With mBEEF, we obtain for Rh<sub>7</sub>Ir (Fm-3m) an enthalpy of formation of -0.01 eV/atom. With DFT (PBEsol), we obtain for Mn<sub>7</sub>LaO<sub>12</sub> (Im-3) (at 2 GPa) a net magnetization of 1.35 μB/atom. Measurements on Mn7LaO12 (C2/m) find a net moment of 0.2 μB/atom (a remanent moment, at a low temperature, by magnetisation measurements, on a polycrystal). With DFT (PBEsol), we obtain for Al<sub>3</sub>Sb<sub>2</sub>Se (Immm) (remark: without LO-TO splitting) a maximum zone-center phonon frequency (no LO-TO splitting) of 251 cm^-1. Calculations on AlFe<sub>2</sub>Hf (Fm-3m) (-2% uniaxial strain along [110]) with HISS yield a DOS within ~0.2 eV of E<sub>F</sub> of 0.359 states/eV per atom, a spin polarization near E<sub>F</sub> of -98.53 % and a max. atomic spin moment m<sub>s</sub> of 0.669 Bohr magnetons. With r2SCAN+rVV10, we obtain for Ca2Pd2TeSeO12 (C2) an average electron effective mass of 2.73 m0. With rVV10, we obtain for C<sub>6</sub>H<sub>15</sub>Cl<sub>3</sub>CuN<sub>2</sub>O (Pna2<sub>1</sub>) (at 1.5 GPa) a distance from O to its farthest first-shell neighbor of 1.002 Å and a relative volume variation of -6.236 %. Calculations on Hg<sub>3</sub>BeSTe<sub>3</sub> (Amm2) with DFT (PBEsol) yield a polycrystalline shear modulus in the Voigt-Reuss-Hill approximation of 17.74 GPa, an isotropic Young's modulus in the Voigt–Reuss–Hill (VRH) scheme of 47.53 GPa, an isotropic Poisson ratio (VRH) of 0.340, an aggregate compressional wave velocity V<sub>P</sub> of 3.146 km s⁻¹, a speed of sound (shear waves, polycrystal) of 1.550 km s⁻¹ and a Θ<sub>D</sub> (elastic) of 169.0 K. With hybrid DFT (HSE06), we obtain for GaAgCl<sub>3</sub>Br (P1) a theoretical band gap E<sub>g</sub> of 4.58 eV. Calculations on Ti4AlSnC2 (P-6m2) with rVV10 yield a mean atomic volume of 14.7 Å³/atom. With DFT (PBEsol), we obtain for RuSi<sub>3</sub>O<sub>8</sub> (Immm) a theoretical band gap E<sub>g</sub> of 0.00 eV. Calculations on WV<sub>2</sub>S<sub>4</sub>Te<sub>2</sub> (P3m1) with rev-vdW-DF2 yield a DOS within ~0.2 eV of E<sub>F</sub> of 0.531 states/eV per atom, a spin polarization near E<sub>F</sub> of -45.35 % and a max. atomic spin moment m<sub>s</sub> of 0.751 Bohr magnetons. Calculations on In<sub>3</sub>AuPd (P2/m) with DFT (PBEsol) yield a DOS within ~0.2 eV of E<sub>F</sub> of 0.269 states/eV per atom. With MACE-MPA-0 (machine-learned potential), we obtain for CaCoNiPb2 (P42/mmc) (remark: without LO-TO splitting) a maximum zone-center phonon frequency (no LO-TO splitting) of 186 cm^-1. Calculations on Ga2AlB2As5 (Cm) with vdW-DF-cx yield a theoretical E<sub>g</sub>^dir of 0.476 eV. Calculations on TaMgO<sub>2</sub> (C2/m) with hybrid DFT (HSE06) (remark: doubtful: it includes the strain energy of another functional's geometry) yield an enthalpy of formation of -2.12 eV/atom. With DFT (LDA), we obtain for Ni<sub>5</sub>Pu (P6/mmm) (+1% biaxial strain in the (0001) plane) a mean atomic volume of 12.7 Å³/atom. When unstrained Ni5Pu (P6/mmm) is measured, the volume is 13.62 Å³/atom (diffraction). With DFT (r2SCAN), we obtain for Cu<sub>7</sub>Au (Fm-3m) a DOS within ~0.2 eV of E<sub>F</sub> of 0.294 states/eV per atom, a polycrystalline shear modulus in the Voigt-Reuss-Hill approximation of 57.02 GPa, an isotropic Young's modulus in the Voigt–Reuss–Hill (VRH) scheme of 153.0 GPa, a single-crystal elastic constant C11 of 201.5 GPa, a single-crystal elastic constant C12 of 140.4 GPa and a single-crystal elastic constant C44 of 86.43 GPa. Calculations on InGaS2 (P3m1) with rev-vdW-DF2 yield an enthalpy of formation of -0.64 eV/atom. Calculations on CoRuWSi<sub>3</sub> (Pmm2) with M11-L yield a DOS within ~0.2 eV of E<sub>F</sub> of 0.384 states/eV per atom. With DFT (r2SCAN), we obtain for TaLu<sub>6</sub>O<sub>12</sub> (R-3) a mean atomic volume of 12.8 Å³/atom. Calculations on Ag2Cu2AlInGa2Se4Te4 (C2) (+1% biaxial strain in the (100) plane) with CHGNet 0.3.0 (machine-learned potential) yield a mean atomic volume of 27.6 Å³/atom. Calculations on Ag5Al4 (I4/mmm) with DFT (r2SCAN) yield an enthalpy of formation of 0.00 eV/atom. With DFT (r2SCAN), we obtain for CuGe<sub>2</sub>As<sub>3</sub> (Cc) (at 1.5 GPa) a distance from Cu to its farthest first-shell neighbor of 2.344 Å and a relative volume variation of -1.949 %. Calculations on TlFeRuTa (F-43m) with HISS yield a mean atomic volume of 15.2 Å³/atom.